Simulation summary

ZrPd8In7 in Pm-3m by r²SCAN -> average volume per atom 17.6 Å³/atom
Y5Sn4 in Cmce by r²SCAN -> average volume per atom 28.7 Å³/atom
Cu2GeTeSe2 in Cmc2_1 by HSE06+D3 -> average volume per atom 22.3 Å³/atom
ThPd4 in Imma by r²SCAN -> average volume per atom 17.8 Å³/atom
Ca3UO6 in R-3 by r2SCAN+rVV10 -> average volume per atom 15.1 Å³/atom [experiment: Ca3UO6 (P21): volume = 14.16 Å³/atom (diffraction)]
Ba2B4Se13 in P2_1/c by r²SCAN -> average volume per atom 25.5 Å³/atom [experiment: volume = 24.36 Å³/atom (diffraction)]
Ag2SnTe2Se in Cc by r²SCAN -> average volume per atom 31.4 Å³/atom
Sc2PdGe in Fm-3m by r²SCAN -> average volume per atom 18.4 Å³/atom
half-Heusler NbCoGe by r²SCAN -> average volume per atom 15.2 Å³/atom
hexagonal MgB2 by r2SCAN+rVV10 -> average volume per atom 9.5 Å³/atom [experiment: volume = 9.68 Å³/atom (diffraction)]
ordered Ga0.5Al0.5Sb in P-4m2 by r2SCAN+rVV10 -> average volume per atom 28.8 Å³/atom
ScTcGe in P-62m by r²SCAN -> average volume per atom 16.5 Å³/atom
La2Cu2Al in Immm by r²SCAN -> average volume per atom 22.5 Å³/atom
Li4Cr5Ti3O16 in P2 by r2SCAN+U -> average volume per atom 10.2 Å³/atom
V4BC2 in Cmcm by r²SCAN -> average volume per atom 9.8 Å³/atom
BaTaO3 in Pm-3m by r²SCAN -> average volume per atom 13.7 Å³/atom
Er5HgTl3 in P6_3/mcm by r²SCAN -> average volume per atom 26.6 Å³/atom
berndtite (SnS2) in P-3m1 by r2SCAN+rVV10 -> average volume per atom 23.1 Å³/atom
Heusler Co2TiSn in Fm-3m by r²SCAN -> average volume per atom 13.9 Å³/atom [experiment: volume = 14.02 Å³/atom (diffraction)]
MgRhSn2 in Cmcm by r²SCAN -> average volume per atom 20.3 Å³/atom
K2VS2F in P2/m by r²SCAN -> average volume per atom 28.3 Å³/atom
NaB6 in Pm-3m by PBEsol -> average volume per atom 10.2 Å³/atom
Ca2AlSi3 in Imm2 by r²SCAN -> average volume per atom 21.0 Å³/atom
Mg3V2O8 in Cmce by r²SCAN -> average volume per atom 11.0 Å³/atom